Calculated properties

Al$_{3}$Co$_{6}$Y$_{2}$B in P$\bar{6}$m2, hexagonal, uniaxial [0001] strain of -1% / r2SCAN (remark: doubtful) / cell volume per atom: 14 Å3/atom
InGa6N7 in R3m / PET-OMAD-S+D3(BJ) (machine-learned potential) / cell volume per atom: 12 Å3/atom
Sc$_{4}$YN$_{5}$ in R$\bar{3}$m, rhombohedral, uniaxial [1$\bar{1}$00] strain of -2% / MACE-MPA-0 (machine-learned potential) / cell volume per atom: 12 Å3/atom
TaB (tantalum monoboride) in Pnma, orthorhombic / MS-B86bl / cell volume per atom: 11 Å3/atom [measured: TaB (Cmcm): volume 11.21 Å³/atom (diffraction)]